Computed values

Ga₆N₃P₂As [P3m1]; r²SCAN; volume: 16 Å³ per atom
bcc Fe [Im3̄m]; GGA-PBEsol; volume: 11 Å³ per atom; vs measured: volume 11.78 Å³/atom (298 K, diffraction)
ordered Mo₀.₅W₀.₅O₃ [P4mm], +0.75% biaxial strain in the (001) plane; GGA-PBEsol; volume: 14 Å³ per atom
Ni4GeSi3 [Pm]; MACE-MPA-0 (machine-learned potential); volume: 12 Å³ per atom
NbInPb₂O₆ [Amm2], -1% biaxial strain in the (100) plane; SevenNet-0 (machine-learned potential); volume: 15 Å³ per atom
Pt₆MoNb [P6̄m2], -1% uniaxial strain along [0001]; PET-OMat-S (machine-learned potential); volume: 16 Å³ per atom
WNbSi₄ [P2₁/m]; MACE-MPA-0 (machine-learned potential); volume: 14 Å³ per atom
CrWCN [R3m]; GGA-PBE; volume: 10 Å³ per atom